Within G0W0 with the Wannier-Mott model (from r²SCAN), Sr3Ga4O9 [P-1] (remark: with the binding by the Wannier-Mott model) is found to have a computed optical energy gap from BSE on top of G0W0 of 5.02 eV.
Within G0W0 with the Bethe-Salpeter equation (from r²SCAN), trigonal SrB$_{2}$O$_{3}$F$_{2}$ [P31m, #157] (remark: estimated for the indirect exciton, with the direct one at 10.07 eV) is found to have a computed optical energy gap from BSE on top of G0W0 of 9.95 eV.
Within G0W0 with the Bethe-Salpeter equation (from r²SCAN), tetragonal CsAlI$_{4}$ (cesium tetraiodoaluminate) [I$\bar{4}$, #82] (remark: estimated for the indirect exciton, with the direct one at 4.92 eV) is found to have a computed optical energy gap from BSE on top of G0W0 of 4.76 eV.
monoclinic Rb$_{2}$MoO$_{4}$ (rubidium molybdate) [C2/m, #12] was studied in G0W0 with the Bethe-Salpeter equation (from r²SCAN) (remark: estimated for the indirect exciton, with the direct one at 4.70 eV), where its computed optical energy gap from BSE on top of G0W0 equals 4.54 eV.
Within G0W0 with the Bethe-Salpeter equation (from r²SCAN), cubic Rb$_{3}$TaS$_{4}$ [I$\bar{4}$3m, #217] is found to have a computed optical energy gap from BSE on top of G0W0 of 3.44 eV, an energy of the lowest-lying direct excitonic state at the G₀W₀+BSE level of 3.44 eV and a computed exciton binding energy included in the optical gap of 1.18 eV.
Within G0W0 with the Bethe-Salpeter equation (from r²SCAN), layered antiperovskite Li7O2Br3 [I4/mmm] (remark: estimated for the indirect exciton, with the direct one at 6.73 eV) is found to have a computed optical energy gap from BSE on top of G0W0 of 6.39 eV.
Ca2VO4Cl [Pbcm] was studied in G0W0 with the Bethe-Salpeter equation (from r²SCAN), where its computed optical energy gap from BSE on top of G0W0 equals 4.49 eV, its energy of the lowest-lying direct excitonic state at the G₀W₀+BSE level equals 4.49 eV and its computed exciton binding energy included in the optical gap equals 1.83 eV.
cubic Ba$_{2}$HfZrO$_{6}$ [Fm$\bar{3}$m, #225] was studied in G0W0 with the Bethe-Salpeter equation (from r²SCAN), where its computed optical energy gap from BSE on top of G0W0 equals 4.95 eV, its energy of the lowest-lying direct excitonic state at the G₀W₀+BSE level equals 4.95 eV and its computed exciton binding energy included in the optical gap equals 0.45 eV.
Within G0W0 with the Bethe-Salpeter equation (from r²SCAN), Na2ZrSi4O11 [C2/c] is found to have a computed optical energy gap from BSE on top of G0W0 of 6.45 eV, an energy of the lowest-lying direct excitonic state at the G₀W₀+BSE level of 6.52 eV and a computed exciton binding energy included in the optical gap of 1.37 eV.
rhombohedral SrTh$_{2}$O$_{2}$N$_{2}$ [R$\bar{3}$m, #166] was studied in G0W0 with the Bethe-Salpeter equation (from r²SCAN) (remark: estimated for the indirect exciton, with the direct one at 3.19 eV), where its computed optical energy gap from BSE on top of G0W0 equals 2.78 eV.
BaB2O4 [Pnnm] was studied in G0W0 with the Bethe-Salpeter equation (from r²SCAN), where its computed optical energy gap from BSE on top of G0W0 equals 6.76 eV, its energy of the lowest-lying direct excitonic state at the G₀W₀+BSE level equals 6.82 eV and its computed exciton binding energy included in the optical gap equals 1.09 eV. When BaB2O4 (β, R3c) is measured, the band gap is 6.2 eV (single crystal, 298 K, direct).
Within G0W0 with the Bethe-Salpeter equation (from r²SCAN), monoclinic KLiP$_{2}$O$_{6}$ [C2, #5] (remark: estimated for the indirect exciton, with the direct one at 8.22 eV) is found to have a computed optical energy gap from BSE on top of G0W0 of 8.07 eV.
Within G0W0 with the Bethe-Salpeter equation (from r²SCAN), wakefieldite (yttrium orthovanadate) is found to have a computed optical energy gap from BSE on top of G0W0 of 4.13 eV, an energy of the lowest-lying direct excitonic state at the G₀W₀+BSE level of 4.13 eV and a computed exciton binding energy included in the optical gap of 1.03 eV. Experimentally, it has an optical gap of 3.78 eV (at an unstated temperature, by optical absorption, on a single crystal).
Within G0W0 with the Bethe-Salpeter equation (from r²SCAN), hexagonal AcCl$_{3}$ (actinium chloride) [P6$_{3}$/m, #176] is found to have a computed optical energy gap from BSE on top of G0W0 of 7.02 eV, an energy of the lowest-lying direct excitonic state at the G₀W₀+BSE level of 7.04 eV and a computed exciton binding energy included in the optical gap of 0.71 eV.
CsPH2 [P21/m] was studied in G0W0 with the Bethe-Salpeter equation (from r²SCAN), where its computed optical energy gap from BSE on top of G0W0 equals 3.11 eV, its energy of the lowest-lying direct excitonic state at the G₀W₀+BSE level equals 3.11 eV and its computed exciton binding energy included in the optical gap equals 1.12 eV.
orthorhombic Cs$_{2}$S$_{2}$ (dicesium disulfide) [Immm, #71] was studied in G0W0 with the Bethe-Salpeter equation (from r²SCAN) (remark: estimated for the indirect exciton, with the direct one at 2.93 eV), where its computed optical energy gap from BSE on top of G0W0 equals 2.72 eV.